First-principles data

Th4As3PTe4 (I-42m) by r2SCAN -> cell volume per atom 27 Å³/atom
CrB2, (11-20) film, about 7 Å thick, with V for the outermost Cr by LDA -> DOS near EF (about ±0.2 eV) 0.724 states/eV per atom, maximum local spin moment 0.021 μ_B
Na3Ba2SrP3 (Amm2) by PBE+D3 (remark: doubtful: the cell isn't fully relaxed) -> electron effective mass 0.22 m_e
MnP-type palladium monogermanide by PBEsol -> cell volume per atom 16 Å³/atom; vs measured: volume = 15.75 Å³/atom (diffraction)
MoCrAl(1 1 0) (I4mm), 8.7 Å thick layer by PBE (remark: doubtful) -> work function Φ 4.8 eV
Bi4TeS5, ultrathin sheet by PET-MAD-S 1.6+D3(BJ) (machine-learned potential) -> E_mix (reference: Bi2Te3 and Bi2S3 sheets of the same type) 53.48 meV per atom
AlInGa2As4 (Pm) by MS2 (remark: doubtful: it includes the strain energy of another functional's geometry) -> energy relative to the composition-weighted average of InGaAs2 and AlGaAs2 in their R3m forms 4.387 meV per atom
NiAs-type zirconium monotelluride by PET-OMAD-S (machine-learned potential) -> E_form -0.9 eV/atom